Calculated properties

Formula & Space group & System & Theory & Result & measured \\
\hline
HgCd$_5$Se$_3$Te$_3$ & No. 8 & - & PET-OMat-S+D3(BJ) (machine-learned potential) & Voigt–Reuss–Hill shear modulus 11.53 GPa; E$_{VRH}$ 31.73 GPa; Voigt-Reuss-Hill Poisson ratio ν$_{VRH}$ 0.375; polycrystalline longitudinal elastic wave velocity v$_l$ 3.099 km s⁻¹; aggregate shear-wave velocity V$_S$ 1.384 km s⁻¹; θ$_D$^el 146.8 K & - \\
ordered CdS$_{0.5}$Se$_{0.5}$ & No. 156 & v$_{\mathrm{S}}^{0}$ defect, 36-atom cell & GGA-PBEsol & calculated widest band gap in the vicinity of the Fermi level 1.295 eV; calculated E$_{LUMO}$ − E$_{HOMO}$ 1.295 eV & - \\
K₂BaSnO₄ & P1̄, #2 & - & PBE+D3(BJ) & mean atomic volume 17.4 Å³ per atom & - \\
rosiaite-type calcium metaantimonate & - & N$_{\mathrm{O}}$ defect, 16.7% N & r²SCAN+rVV10 & M$_{tot}$ per cell 1 Bohr magnetons; max. atomic spin moment m$_s$ 0.617 Bohr magnetons & - \\
ordered Ge$_{0.25}$Si$_{0.75}$ & No. 166 & Ga$_{\mathrm{Ge}}$ defect, 1 in 8 & GGA-PBE & unit cell dimension a 3.907 Å; cell length c 38.43 Å; avg. dopant–NN distance (4 neighbors) 2.406 Å; atomic volume change ΔΩ/Ω$_0$ 0.099 % & - \\
Si2GeN4 & Imma & - & GGA-PBE & direction-averaged optical dielectric constant 5.859 & - \\
orthorhombic SnAg$_3$ & - & (100) surface plane, 7.2 Å film & vdW-DF-C09 & vacuum work function 4.43 eV & - \\
ordered W$_{0.5}$Mo$_{0.5}$Te$_2$ & No. 12 & freestanding sheet, 2 layers & PBE+D3(BJ) & average nearest-neighbor distance 2.720 Å; thickness d from the bottommost to the topmost atom 10.51 Å; mean interlayer d-spacing 6.859 Å & - \\
SnSi2Ge3 & P3m1 & neutral Ge-on-Sn antisite, 24-atom cell, from the pure elements & r²SCAN & ΔE$_f$ -0.30 eV & - \\
ordered Ta$_{1.5}$Nb$_{1.5}$CN$_2$ & No. 8 & Si$_{\mathrm{C}}$ defect (next to 4 Nb and 2 Ta), 16.7% Si & GGA-PBEsol & unit cell dimension a 12.19 Å; cell length b 3.030 Å; cell length c 7.583 Å; avg. dopant–NN distance (6 neighbors) 2.354 Å; atomic volume change ΔΩ/Ω$_0$ 2.953 % & - \\
MoO3-II & P21/m & sheet, 3 layers & HSEsol & E$_{vac}$ − E$_{CBM}$ 6.43 eV & MoO3 (Pnma): electron affinity 6.4 eV \\
perovskite lanthanum lutetium oxide & - & (100) surface plane, 5.9 Å film & DFT-LDA & E$_{vac}$ − E$_{CBM}$ 2.54 eV & - \\
2H-Si$_{0.5}$Ge$_{0.5}$ & - & (11$\bar{2}$0) surface plane, 11.9 Å film, hydrogen-capped & HSE06@PBE & calculated direct band gap 2.049 eV & - \\
iron dichloride & No. 166 & - & rev-vdW-DF2 & mean atomic volume 20.3 Å³ per atom & volume 21.91 Å³/atom (diffraction) \\
WSTe & No. 164 & freestanding sheet, 2 layers & PBE+D3(BJ) & m$_e$* 0.58 m₀ & - \\
R8 germanium & - & v$_{\mathrm{Ge}}^{0}$ defect (site 1 of 2), 32-atom cell, from the pure elements & GFN1-xTB (tight binding) & ΔE$_f$ 0.28 eV & - \\